We ran r2SCAN on the (100) surface of orthorhombic Pt4Pd3 intermetallic [#71] (5.5 Å thick film) and found that its computed E_g is 0.00 eV. We ran r2SCAN on RuCo4Ag3 [P1] (remark: doubtful: it relaxed to a cell whose proportions differ from the given one's by over 8%) and found that its computed E_g is 0.00 eV. Measurements on bulk SrAlSiH (P3m1) find an optical gap of 0.63 eV (at an unstated temperature, by optical absorption). We ran HSEsol on the (11-20) surface of SrAlSiH [P3m1] (8.4 Å film) and found that its computed E_g is 1.12 eV. We ran HSE06+D3(BJ) on an ultrathin sheet of monoclinic titanium tin tantalum sulfide (TiSn2TaS8) [#10] (2-layer) and found that its computed E_g is 0.00 eV.